DFT results

[PBEsol] Ti₂Ta₂Ru₅Ni (P4mm): net magnetic moment = 0.06 μB/atom
[r²SCAN] Zr₇P₄O₈ (P1̄): mean electron effective mass = 1.15 m_e
[PBE+D3] wurtzite ZnS: bulk modulus = 79 GPa; vs measured: bulk modulus = 76 GPa (single crystal)
[r²SCAN] In₆Se₅S, two-dimensional (2D) nanosheet, uniaxial strain εxx = -1%, x ∥ shortest lattice vector (remark: doubtful): hole mass (harmonic mean over directions) = 4.474 m_e
[PBE] IrCo₃GeSi₃ (R3), at p = 7.5 GPa: lowest optical phonon at the zone centre (negative if imaginary) = 142.1 cm⁻¹
[PBE] AuScSeTe (P3m1), at 2 GPa: density = 6.736 g/cm³, mean distance to the nearest neighbour = 2.642 Å, mean distance from the Sc site to its first shell of neighbours = 2.515 Å
[PBE] rutile MnF₂: bulk modulus = 85 GPa; vs measured: bulk modulus = 88.3 GPa (single crystal, Voigt-Reuss-Hill average of measured single-crystal constants)
[PBEsol] GaSb₁₁ (Cm): theoretical band gap = 0.00 eV